Within PET-MAD-S 1.6+D3(BJ) (machine-learned potential), orthorhombic silver dicyanamide (AgC2N3) [Cmcm] is found to have a volume of 13.6 Å³/atom. Measurements on AgC2N3 (Pnma) find a volume of 14.53 Å³/atom (diffraction).

triclinic ordered Ba2Sn0.75Ge0.25P2 [P1] (ε_biax = -2.4% in the (001) plane, all other strains zero) was studied in r2SCAN (remark: doubtful), where its energy relative to the unstrained cell equals 11.92 meV/atom.

Within PBEsol, orthorhombic ZrTiIr [Imma] (ε_biax = +1% in the (001) plane, all other strains zero) is found to have a density of states within about 0.2 eV of the Fermi level of 0.808 states/eV per atom, an energy relative to the unstrained cell of 3.938 meV/atom and a mean in-plane stress, positive in tension of 3.928 GPa.

orthorhombic LiCdCl3 [Cmc2_1] was studied in r²SCAN+D3(BJ), where its hole mass (harmonic mean over directions) equals 1.261 m_e.

PNO2F6 [C2/m] (at 1 GPa) was studied in DD-PBE0, where its calculated smallest direct gap equals 9.847 eV.

orthorhombic silica (SiO2) [Ama2] (P = 8 GPa) was studied in HSE06, where its calculated smallest direct gap equals 8.245 eV. Measurements on SiO2 (P42/mnm) at ambient pressure find an optical gap of 8.75 eV (single crystal, 290 K, optical absorption threshold).

monoclinic lead(II,IV) oxide (Pb3O4) [P2_1/c] (at the lattice parameters of Sn3O4) was studied in r²SCAN+rVV10, where its shear modulus (Hill average) equals 22.78 GPa, its Young's modulus (Hill average) equals 61.34 GPa and its Poisson's ratio (Hill average) equals 0.346.

monoclinic Ta2Ti3 [C2/m] was studied in MACE-MPA-0 (machine-learned potential) (remark: doubtful: it relaxed to a cell whose proportions differ from the given one's by over 8%), where its formation energy equals 0.07 eV/atom.

Within PBEsol, cubic BeCu3Te4 [P-43m] (remark: without LO-TO splitting) is found to have a highest zone-center phonon frequency of 464 cm-1.

A two-dimensional crystal of tungsten disulfide (WS2) (ε_biax = -1% in plane) was studied in WC, where its energy relative to the unstrained cell equals 3.330 meV/atom and its mean in-plane stress, positive in tension equals -1.896 N/m.

Within LDA, cubic Mn3Ga [Fm-3m] (P = 1.5 GPa) is found to have a net magnetic moment of 0.03 μB/atom. When Mn3Ga (cubic D0_3, Fm-3m) is measured, the saturation moment per atom is 0.133 μB (film, 300 K, on V-buffered MgO, possible atomic disorder).

rhombohedral Zr2NbB6 [R-3m] was studied in r2SCAN, where its volume equals 9.9 Å³/atom.

Within PBEsol, orthorhombic KAg3ZrSe2S2 [Cmm2] is found to have a mean electron effective mass of 0.27 m_e.

trigonal ordered Si0.5Ge0.125Sn0.375 [P3m1] (+1.6% biaxial strain parallel to (0001)) was studied in N12, where its volume equals 25.7 Å³/atom.

Within HSE06, VGe2 [I4/mmm] is found to have a volume of 14.3 Å³/atom.

tetragonal LaTa2Ge2 [I4/mmm] was studied in r2SCAN, where its lattice constant a equals 4.115 Å, its lattice constant c equals 12.22 Å, its density equals 10.37 g/cm³, its mean distance to the nearest neighbour equals 2.771 Å, its shortest distance from La to its first shell of neighbours equals 3.195 Å and its longest distance from La to its first shell of neighbours equals 3.195 Å.